Computed values

DFT-PBEsol gives In2GaAlSe6 (R3, #146) (+1.5% [0001] uniaxial strain) a lattice constant a of 6.629 angstrom, a unit cell dimension c of 18.32 angstrom, a calculated density of 5.716 g/cm^3, a ⟨dNN⟩ of 2.577 angstrom, a shortest bond length from Ga to its first coordination sphere of 2.563 angstrom and a distance from gallium to the furthest atom in its first coordination sphere of 2.627 angstrom. DFT-PBEsol predicts that ordered Zr0.125Ti0.875Si (Amm2, #38) (-2.4% (100) biaxial strain) has a lattice constant a of 3.725 angstrom, a cell length b of 14.60 angstrom, a unit cell dimension c of 8.462 angstrom, a calculated density of 4.699 g/cm^3, a ⟨dNN⟩ of 2.591 angstrom and a shortest bond length from Si to its first coordination sphere of 2.535 angstrom. PBE+D3(BJ) gives SbTe (P-3m1) a lattice constant a of 4.295 angstrom, a unit cell dimension c of 23.34 angstrom, a calculated density of 6.663 g/cm^3, a ⟨dNN⟩ of 3.021 angstrom and a minimum Sb–neighbor distance d_min of 2.931 angstrom. In experiments on it, a = 4.26, c = 23.9 Å (BiSe type). DFT-PBE predicts that YFe4As2 (P42/mnm) has a lattice constant a of 7.255 angstrom and a unit cell dimension c of 3.834 angstrom. DFT-PBEsol gives AgCd2AlS4 (Pmn21) a lattice constant a of 8.047 angstrom, a cell length b of 6.867 angstrom, a unit cell dimension c of 6.575 angstrom, a calculated density of 4.460 g/cm^3, a ⟨dNN⟩ of 2.355 angstrom and a shortest bond length from S to its first coordination sphere of 2.260 angstrom. DFT-r2SCAN gives KIn2CSb (P4mm, #99) a lattice constant a of 4.604 angstrom, a unit cell dimension c of 6.662 angstrom, a calculated density of 4.733 g/cm^3, a ⟨dNN⟩ of 2.590 angstrom, a shortest bond length from In to its first coordination sphere of 2.341 angstrom and a distance from indium to the furthest atom in its first coordination sphere of 2.341 angstrom. DFT-PBEsol gives Fe2PtNi9 (P4/mmm, #123) (+3% (001) biaxial strain) a lattice constant a of 3.638 angstrom, a unit cell dimension c of 10.15 angstrom, a calculated density of 10.32 g/cm^3, a ⟨dNN⟩ of 2.460 angstrom, a shortest bond length from Ni to its first coordination sphere of 2.436 angstrom and a distance from nickel to the furthest atom in its first coordination sphere of 2.572 angstrom. DFT-PBEsol gives YInN2 (R-3m, #166) (at 1.5 GPa) a lattice constant a of 3.398 angstrom, a unit cell dimension c of 15.91 angstrom, a calculated density of 7.254 g/cm^3, a ⟨dNN⟩ of 2.367 angstrom, a shortest bond length from Y to its first coordination sphere of 2.371 angstrom and a distance from yttrium to the furthest atom in its first coordination sphere of 2.371 angstrom. rev-vdW-DF2 gives NbWTe4 (P-6m2, #187) a lattice constant a of 3.601 angstrom, a unit cell dimension c of 13.89 angstrom, a calculated density of 8.380 g/cm^3, a ⟨dNN⟩ of 2.770 angstrom, a shortest bond length from Nb to its first coordination sphere of 2.793 angstrom and a distance from niobium to the furthest atom in its first coordination sphere of 2.793 angstrom. DFT-PBE predicts that TiO2(B) (C2/m) (-1% uniaxial strain along [010]) has a lattice constant a of 12.34 angstrom, a cell length b of 3.722 angstrom, a unit cell dimension c of 6.644 angstrom, a calculated density of 3.637 g/cm^3, a ⟨dNN⟩ of 1.860 angstrom and a shortest bond length from Ti to its first coordination sphere of 1.777 angstrom. Experimentally, TiO2 (C2/m) has a = 12.179, b = 3.741, c = 6.525 Å (powder, diffraction, on the paper's own axes). Experimentally, unstrained TiO2 (TiO2(B), monoclinic, C2/m) has a density of 3.73 g/cm³. DFT-PBEsol predicts that CdSiBi2 (P3m1, #156) has a lattice constant a of 4.527 angstrom, a unit cell dimension c of 7.519 angstrom, a calculated density of 6.947 g/cm^3 and a ⟨dNN⟩ of 2.718 angstrom. DFT-PBE gives Li2PbNAs (P4/mmm, #123) (-0.5% (001) biaxial strain) a lattice constant a of 4.145 angstrom, a unit cell dimension c of 4.745 angstrom, a calculated density of 6.315 g/cm^3, a ⟨dNN⟩ of 2.304 angstrom, a shortest bond length from Pb to its first coordination sphere of 2.372 angstrom and a distance from lead to the furthest atom in its first coordination sphere of 2.372 angstrom. DFT-PBEsol predicts that CuPt-ordered GaP0.5As0.5 (+1.5% (11-20) biaxial strain) has a lattice constant a of 3.959 angstrom, a unit cell dimension c of 19.51 angstrom, a calculated density of 4.667 g/cm^3, a ⟨dNN⟩ of 2.397 angstrom, a shortest bond length from As to its first coordination sphere of 2.431 angstrom and a distance from arsenic to the furthest atom in its first coordination sphere of 2.476 angstrom. rev-vdW-DF2 gives B6N5As (R32, #155) (at 4.5 GPa) a lattice constant a of 4.604 angstrom, a unit cell dimension c of 18.16 angstrom, a calculated density of 3.134 g/cm^3, a ⟨dNN⟩ of 1.507 angstrom, a shortest bond length from As to its first coordination sphere of 1.815 angstrom and a distance from arsenic to the furthest atom in its first coordination sphere of 1.815 angstrom. DFT-PBE gives PdPtZn2 (P4/mmm) a lattice constant a of 3.144 angstrom, a unit cell dimension c of 5.866 angstrom, a calculated density of 12.38 g/cm^3 and a ⟨dNN⟩ of 2.663 angstrom. DFT (LDA) gives YSc3InN5 (Cm, #8) (+2.4% [010] uniaxial strain) a lattice constant a of 10.56 angstrom, a cell length b of 3.307 angstrom, a unit cell dimension c of 7.864 angstrom, a calculated density of 5.659 g/cm^3, a ⟨dNN⟩ of 2.207 angstrom and a shortest bond length from In to its first coordination sphere of 2.280 angstrom. DFT-r2SCAN predicts that ordered In0.75Al0.25N (Pc, #7) (+2% (001) biaxial strain) has a lattice constant a of 5.665 angstrom, a cell length b of 7.029 angstrom, a unit cell dimension c of 5.820 angstrom, a calculated density of 6.126 g/cm^3, a ⟨dNN⟩ of 2.036 angstrom and a shortest bond length from In to its first coordination sphere of 2.135 angstrom. DFT-PBE gives Ag2FBr (Pmmn, #59) a lattice constant a of 3.903 angstrom, a cell length b of 5.485 angstrom, a unit cell dimension c of 7.465 angstrom, a calculated density of 6.539 g/cm^3 and a ⟨dNN⟩ of 2.547 angstrom. DFT-PBE predicts that ordered Ta5Ge1.5Si1.5 (Fmm2, #42) (+3% [001] uniaxial strain) has a lattice constant a of 5.139 angstrom, a cell length b of 14.11 angstrom, a unit cell dimension c of 14.72 angstrom, a calculated density of 13.14 g/cm^3, a ⟨dNN⟩ of 2.643 angstrom and a shortest bond length from Ta to its first coordination sphere of 2.566 angstrom. DFT-r2SCAN predicts that Ru2Ge (P6_3/mmc, #194) (at 4.5 GPa) has a lattice constant a of 4.276 angstrom, a unit cell dimension c of 5.220 angstrom, a calculated density of 11.04 g/cm^3 and a ⟨dNN⟩ of 2.516 angstrom. DFT-r2SCAN gives zincblende aluminium phosphide (F-43m, #216) a lattice constant a of 5.472 angstrom, a calculated density of 2.349 g/cm^3, a ⟨dNN⟩ of 2.370 angstrom and a minimum Al–neighbor distance d_min of 2.370 angstrom. Measurements on it find a = 5.46 Å (300 K) and a density of 2.38 g/cm³ (298 K). DFT-PBE predicts that SrNi6B4 (P-3m1, #164) has a lattice constant a of 5.685 angstrom and a unit cell dimension c of 4.800 angstrom. DFT-PBEsol predicts that InH2F (P4/mmm, #123) (-1% (001) biaxial strain) has a lattice constant a of 3.728 angstrom, a unit cell dimension c of 4.306 angstrom, a calculated density of 3.769 g/cm^3, a ⟨dNN⟩ of 1.936 angstrom, a shortest bond length from In to its first coordination sphere of 1.864 angstrom and a distance from indium to the furthest atom in its first coordination sphere of 1.864 angstrom. DFT-PBE predicts that Sb (Pm-3m) has a lattice constant a of 3.116 angstrom, a calculated density of 6.686 g/cm^3 and a ⟨dNN⟩ of 3.116 angstrom. Experiment gives Sb (Pm-3m) a = 3.16 Å (diffraction). Experiment gives Sb (hexagonal, R-3m) a density of 6.69 g/cm³ (293 K).